First-principles data

We ran PET-OMAD-S (machine-learned potential) on Sc5GaN6 in P-6m2 and found that its min. optical phonon freq. at Γ (imag. as negative) is 125.6 1/cm.
Experimentally, Ge (Fd-3m) has a shear modulus of 54.8 GPa, a Young's modulus of 138 GPa, a C11 of 128.5 GPa, a C12 of 48.3 GPa (single crystal, 300 K) and a C44 of 67 GPa (diamond, single crystal). We ran PBEsol on diamond-cubic germanium and found that its near-Fermi-level density of states (DOS, window half-width ≈ 0.2 eV) is 0.018 states/eV per atom, its polycrystalline shear modulus in the Voigt-Reuss-Hill approximation is 47.41 GPa, its Young's modulus E in the Hill approximation is 115.5 GPa, its second-order elastic constant C11 is 115.2 GPa, its second-order elastic constant C12 is 45.12 GPa and its second-order elastic constant C44 is 58.05 GPa.
We ran PBEsol on SrHfMn2Ga10 in Pmmm (+2.4% biaxial strain in the (001) plane) and found that its near-Fermi-level density of states (DOS, window half-width ≈ 0.4 eV) is 0.634 states/eV per atom.
We ran PBE on Al3BN4 in Pm (at 4 GPa) and found that its d_max from Al to its first coordination shell is 1.948 Å and its (V − V0)/V0 is -1.788 %.
We ran PBE on cubic perovskite barium titanate (at 3 GPa) (remark: doubtful) and found that its direction-averaged hole mass mh (harmonic mean) is 1.153 m0.
When ZrTi2Si2Ge in Cmmm (at 10 GPa) is calculated with PET-OMat-S (machine-learned potential), the mean atomic volume is 15 Å³ per atom.
When HfOsSi in P-62m is calculated with r2SCAN, the lattice constant a is 6.602 Å, the unit-cell edge length c is 3.717 Å, the D_calc is 14.09 g/cm3 and the mean nearest-neighbour (NN) spacing is 2.568 Å.
As measured, BP (cubic, F-43m) has a formation enthalpy of -27.6 kcal/mol (298 K). We ran PBE on wurtzite boron phosphide and found that its E_f is -0.4 eV per atom.
We ran PBE+D3(BJ) on ordered Ge0.25Si0.75O2 in C2/m (at 4 GPa) and found that its direction-averaged hole mass mh (harmonic mean) is 1.233 m0.
When Hf2Zr2Ti3N7 in R3m (+0.75% biaxial strain in the (0001) plane) is calculated with LDA, the lattice constant a is 3.118 Å, the unit-cell edge length c is 52.45 Å, the D_calc is 8.809 g/cm3, the mean nearest-neighbour (NN) spacing is 2.177 Å, the d_min(Zr–first shell) is 2.238 Å and the d_max from Zr to its first coordination shell is 2.247 Å.
We ran PBE on SrAsFeReO6 in R3 and found that its D_calc is 6.235 g/cm3, its mean nearest-neighbour (NN) spacing is 1.966 Å, its lattice constant a is 5.686 Å, its unit-cell edge length c is 14.28 Å and its mean distance between the rhenium site and the 3 closest atoms is 1.892 Å.
We ran PBEsol on Mg3Zn2CdTe6 in P31m and found that its lattice constant a is 7.726 Å, its unit-cell edge length c is 7.347 Å, its D_calc is 4.730 g/cm3 and its mean nearest-neighbour (NN) spacing is 2.697 Å.
When CdSmPd in P-62m is calculated with PBEsol, the magnetic moment per atom is 2.0 μB per atom.
When TiSiN2O in Cc is calculated with HSE06+D3(BJ)-ATM, the theoretical minimum direct band gap is 3.812 eV.
We ran r2SCAN on ordered Ga0.75In0.25Sb in P3m1 and found that its min. optical phonon freq. at Γ (imag. as negative) is 30.34 1/cm.
Experimentally, SiC (P63mc) has a bulk modulus of 230.2 GPa (6H, pressure derivative fixed at 4, XRD). We ran Tersoff (force field) on 6H-silicon carbide and found that its incompressibility is 224 GPa.
When Al2Sn2O7 in C2/m is calculated with LDA (remark: doubtful: it includes the strain energy of another functional's geometry), the E_f is -2.3 eV per atom.
When sodium bismuth sulfide in R-3m (at 4.5 GPa) is calculated with PBEsol, the (V − V0)/V0 is -8.213 %.
We ran PBE+U on Hf9MnO20 in C2/m and found that its maximum site-projected spin moment is 3.190 μB.
When Ti2ZrNbGe2Si6 in C222 (+1.6% biaxial strain in the (010) plane) is calculated with r2SCAN (remark: doubtful), the strain energy is 6.964 meV atom⁻¹.
When Ag2TaNbO6 in C2 is calculated with PBE, the mean distance between the silver site and the 4 closest atoms is 2.553 Å.
When ordered GaP0.2As0.8 in R3m (+1% biaxial strain in the (0001) plane) is calculated with PET-OMat-S (machine-learned potential), the mean atomic volume is 24 Å³ per atom.
We ran optB86b-vdW on SnZnO2 in P3m1 (remark: doubtful: the gap is so narrow that the bands may be crossed or inverted) and found that its theoretical energy gap is 0.1 eV.
We ran PBE on Ba2Ag2CSe in P-6m2 (at 1.5 GPa) (remark: doubtful) and found that its near-Fermi-level density of states (DOS, window half-width ≈ 0.2 eV) is 0.097 states/eV per atom.
When zinc metastannate in R32 (-2% biaxial strain in the (0001) plane) is calculated with PBEsol, the strain energy is 9.964 meV atom⁻¹ and the average of the two in-plane principal stresses (tension taken as positive) is -6.819 GPa.
When KScSn2O6 in Amm2 is calculated with PBE, the lattice constant a is 8.145 Å, the b is 5.711 Å, the unit-cell edge length c is 5.938 Å, the D_calc is 5.019 g/cm3 and the mean nearest-neighbour (NN) spacing is 2.114 Å.
We ran HSE06@PBE on SrSeO4 in F-43m and found that its theoretical energy gap is 4.7 eV.
When ordered GaSe0.25S0.75 in P3m1 (-0.75% biaxial strain in the (0001) plane) is calculated with PBE+D3(BJ), the lattice constant a is 3.621 Å, the unit-cell edge length c is 15.64 Å, the D_calc is 4.244 g/cm3, the mean nearest-neighbour (NN) spacing is 2.380 Å, the d_min(S–first shell) is 2.358 Å and the d_max from S to its first coordination shell is 2.361 Å.
We ran HSE06 on potassium niobate in Pm-3m (+3% biaxial strain in the (001) plane) and found that its theoretical minimum direct band gap is 3.247 eV.
When HfSi2O6 in C222 (-2.4% biaxial strain in the (100) plane) is calculated with PBE0, the theoretical energy gap is 7.3 eV.
When rhombohedral bismuth is calculated with LDA (remark: doubtful), the near-Fermi-level density of states (DOS, window half-width ≈ 0.4 eV) is 0.195 states/eV per atom.
We ran PBEsol on InAl2GaAs3Sb in P1 and found that its mean atomic volume is 26 Å³ per atom.